Calculated properties

PBEsol run on CaIn2O4 (calcium indate) in Cmcm, orthorhombic, (100) biaxial strain, ε = +1.5% finished: calculated energy band gap = 1.65 eV [experiment: unstrained CaIn2O4 (orthorhombic, Pnma): band gap = 3.88 eV (powder, diffuse reflectance)]